DFT results

Formula & Space group & Theory & Volume per atom [Å3/atom] & measured \\
\hline
Sr3CaNi2 & C2/m & r2SCAN+rVV10 & 34.3 & - \\
Cu7Se2S2 & Cmmm, #65 & DFT-r2SCAN & 15.9 & - \\
SrBi5O9 & P1 & r2SCAN+rVV10 & 17.1 & - \\
La2Pt8Ge & Amm2, #38 & DFT-r2SCAN & 19.0 & - \\
La2Mg16Ru & R3m, #160 & DFT-r2SCAN & 24.1 & - \\
C15H16N2O3 & P-1 & r2SCAN+rVV10 & 8.9 & - \\
Ba3ZnGa4 & Pmmn & DFT-r2SCAN & 29.9 & - \\
Gd2PtAl6Si4 & R-3m & DFT-r2SCAN & 19.6 & volume 19.64 Å³/atom (293 K, diffraction) \\